Crystal; Symmetry; System; experiment; Functional; Atomic volume [Å3/atom]
In3AlGa2P3Sb3; P31c, trigonal; -; -; HSE06; 27.2
Sc4In2AlN7; I4mm; -; -; r2SCAN; 11.5
Sn2Ge2Si3; R3m, rhombohedral; (0001) in-plane biaxial strain of -1.6%; -; PBEsol; 24.0
C18H10Te4; P-1, triclinic; at 4.5 GPa; -; r2SCAN+D3(BJ); 10.7
Cd4S2SeTe; P3m1, trigonal; -; -; r2SCAN; 28.6
La4Ru4AlGa; C2, monoclinic; (100) in-plane biaxial strain of -2.4%; -; PBEsol; 20.9
ScSbSeTe2; R3m, rhombohedral; -; -; PET-OMat-S+D3(BJ) (machine-learned potential); 27.8
NaBaZnBi; F-43m, cubic; -; -; PBEsol; 31.3
Zr2PdNi3In2; P-4m2; -; -; WC; 15.9
MgZr2ScRu2; P4mm; -; -; PET-OMAD-S (machine-learned potential); 18.5
AgNi2InSb; P3m1, trigonal; -; -; vdW-DF-cx; 16.9
Ti6SiC2F6; P-31m; -; -; r2SCAN+rVV10; 12.1
ReSTe; P63mc, hexagonal; -; ReSTe (F-43m): volume = 21.19 Å³/atom (diffraction); rev-vdW-DF2; 20.7
SiHCl3; P63, hexagonal; at 2 GPa; -; r2SCAN+D3(BJ); 21.3
C8H8O2Te2; P-1, triclinic; (001) in-plane biaxial strain of +1%; -; r2SCAN+D3(BJ); 11.7
Ru2Al3; I4/mmm; -; -; OFR2; 13.4